Formula & Space group & Case & Theory & Result & lab value \\
\hline
defect chalcopyrite cadmium indium telluride & - & - & HSE06+D3 & computed lowest direct bandgap 1.73 eV; density 6.04 g/cm^3; signed distance to the hull of all other phases (positive above) -19 meV/atom & smallest direct gap = 1.25 eV, density = 5.9 g/cm³ (defect chalcopyrite) \\
K₂NaCo(CN)₆ & #225 & no spin & r2SCAN+rVV10 & average volume per atom 19.4 Å3/atom & K2NaCo(CN)6 (P21/c): volume = 17.07 Å³/atom (296 K, diffraction) \\